Within HSE06+BSE, Ca$_{6}$TiO$_{8}$ (Fm$\bar{3}$m) is found to have a ground-state direct-exciton binding energy of 1.590 eV, a lowest optically allowed excitonic transition energy of 3.734 eV and a real part of the complex refractive index at 589 nm with excitonic effects of 1.962.
Within rSCAN, ScAuS$_{2}$ (R$\bar{3}$m) is found to have a theoretical smallest direct gap of 2.206 eV.
Within HSE06, CuPb$_{2}$P$_{3}$ (Imm2) is found to have a theoretical electronic band gap of 0.00 eV.
Within PBEsol, W2PtRu (Amm2) is found to have a room-temperature resistivity of 44.3 micro-ohm cm.
Within r²SCAN, stannite-type Cu$_{2}$ZnGeTe$_{4}$ (-1.5% uniaxial strain parallel to [100]) is found to have a c-axis length of 12.05 angstrom, a ρ of 5.944 g/cm³, an average nearest-neighbor distance ⟨d$_{NN}$⟩ of 2.576 angstrom, a minimum first-shell distance around Cu of 2.551 angstrom, a first-shell Cu bond distance (max.) of 2.551 angstrom and a mean transverse strain ε$_{trans}$ of 0.539 %. Experimentally, unstrained Cu2ZnGeTe4 (stannite, I-42m) has a density of 6.067 g/cm³ (300 K, X-ray). Experimentally, unstrained Cu2ZnGeTe4 (I-42m) has c = 11.85 Å (powder).
Al$_{3}$BAs$_{4}$ (R3m) was studied in r²SCAN+rVV10, where its volume per atom equals 20.5 Å³ per atom.
VPt3 (Pm-3m) was studied in PBEsol+DMFT, where its largest screened d-shell local moment in the paramagnetic phase equals 1.369 Bohr magnetons, its instantaneous d-shell moment (maximum over sites) equals 2.223 Bohr magnetons and its mass enhancement m*/m equals 2.102.
InB$_{3}$N$_{4}$ (Pm) was studied in LDA (remark: doubtful: it includes the strain energy of another functional's geometry), where its ΔE$_{f}$ equals -0.97 eV per atom.
Within BLYP+U, Lu$_{2}$PdAg (P4/mmm) (in the unit cell of Y$_{2}$PdAg) is found to have a DOS within ~0.2 eV of E$_{F}$ of 0.733 states/eV per atom.
HgZnPb$_{2}$As$_{4}$ (I$\bar{4}$) was studied in PBEsol+D3(BJ), where its DOS within ~0.2 eV of E$_{F}$ equals 0.110 states/eV per atom.
Within PBEsol+D3, BaSe$_{2}$S (P$\bar{4}$2$_{1}$m) is found to have a Θ$_{D}$ (elastic) of 232.2 K.
Ge$_{2}$Si (I4/mcm) was studied in r²SCAN+SOC, where its volume per atom equals 17.7 Å³ per atom.
ScHfN (P$\bar{6}$m2) was studied in HSE06, where its minimum optical phonon frequency ω$_{min}$ at the Γ point (imaginary modes negative) equals 52.54 cm^-1.
Within PBEsol, CaAl2B2O7 (R32) (at 2 GPa) is found to have a volume per atom of 12.9 Å³ per atom.
InGa3P2As2 (P3m1) (at 1 GPa) was studied in HSE06, where its theoretical smallest direct gap equals 1.386 eV.
Within HSE06, HfTiNbGa (P4mm) is found to have a DOS within ~0.2 eV of E$_{F}$ of 0.801 states/eV per atom, an average v$_{F}$ of 4.021 10⁵ m/s, an arithmetic mean of the Voigt and Reuss shear moduli of 38.45 GPa, a Young's modulus E in the Hill approximation of 104.6 GPa, a c$_{11}$ of 152.7 GPa and a c$_{12}$ of 137.6 GPa.
Within HSE06, Ca$_{2}$SF$_{2}$ (P$\bar{3}$m1) ([0001]–[1$\bar{1}$00] shear strain: +1.5%) is found to have a minimum optical phonon frequency ω$_{min}$ at the Γ point (imaginary modes negative) of 151.8 cm^-1.
Ba$_{2}$MgF$_{6}$ (I4/mmm) was studied in B1WC, where its theoretical electronic band gap equals 8.66 eV.
Within optB88-vdW, InSbTe$_{3}$ (R3m) is found to have a DOS within ~0.2 eV of E$_{F}$ of 0.123 states/eV per atom.
CdMg$_{2}$ZnSeTe$_{3}$ (Amm2) was studied in PET-MAD-S 1.6 (machine-learned potential), where its minimum optical phonon frequency ω$_{min}$ at the Γ point (imaginary modes negative) equals 33.67 cm^-1.
CdZnGe$_{2}$Sb$_{4}$ (I$\bar{4}$) (in the unit cell of CdZnSn$_{2}$Sb$_{4}$) was studied in SevenNet-l3i5 (machine-learned potential), where its minimum optical phonon frequency ω$_{min}$ at the Γ point (imaginary modes negative) equals 42.40 cm^-1.
Within TM, MgRh$_{2}$B$_{2}$ (I4/mmm) (in the unit cell of MgCo$_{2}$B$_{2}$) is found to have a DOS within ~0.2 eV of E$_{F}$ of 0.213 states/eV per atom.
YTaN$_{2}$O (Ima2) was studied in PBEsol, where its ΔE$_{f}$ equals -2.06 eV per atom.
Within BLYP+D3(BJ), Cs2Na2HgP2 (R-3m) is found to have a K$_{0}$ of 16 GPa.
Within GAM, Al$_{2}$SnTe (I$\bar{4}$2d) is found to have a c$_{33}$ of 59.01 GPa, a c$_{44}$ of 27.46 GPa, an isotropic Poisson ratio (VRH) of 0.241, a longitudinal wave speed c$_{L}$ in a polycrystal of 4.145 km/s, a transverse elastic wave velocity in the polycrystal of 2.420 km/s and a Θ$_{D}$ (elastic) of 250.6 K.
Pb$_{4}$CGe$_{3}$ (P$\bar{4}$m2) (biaxially strained by -3% in the (001) plane) was studied in MACE-MPA-0 (machine-learned potential), where its minimum optical phonon frequency ω$_{min}$ at the Γ point (imaginary modes negative) equals 31.80 cm^-1.
Within HSE06, BaAlAu$_{2}$Zn (I$\bar{4}$m2) (in the unit cell of BaMgAu$_{2}$Zn) is found to have a theoretical electronic band gap of 0.00 eV.
Within optB88-vdW, half-Heusler TiCoSb (F-43m) (-2% uniaxial strain along [110]) is found to have a strain energy of 3.901 meV atom⁻¹ and a stress along the uniaxial loading direction (positive for tension) of -3.636 GPa.
Within PBEsol, K$_{4}$ZnSb$_{2}$ (R$\bar{3}$m) is found to have a conduction-band effective mass of 0.23 m₀.
Within MACE-MPA-0 (machine-learned potential), Pt$_{6}$Ge$_{2}$Si (P$\bar{6}$2m) is found to have an arithmetic mean of the Voigt and Reuss shear moduli of 32.66 GPa, a Young's modulus E in the Hill approximation of 92.94 GPa, a c$_{11}$ of 262.8 GPa, a c$_{12}$ of 211.5 GPa, a c$_{13}$ of 174.8 GPa and a c$_{33}$ of 207.8 GPa.
Within PBEsol, zirconium monoarsenide (ZrAs) (R3m) (remark: doubtful) is found to have a room-temperature resistivity of 42.8 micro-ohm cm. Experimentally, ZrAs (P63/mmc) has a resistivity of 393 μΩ cm (powder, 300 K, four-lead).
Li2MgZnAs2 (P-4m2) was studied in DD-RSH-CAM, where its theoretical electronic band gap equals 1.90 eV.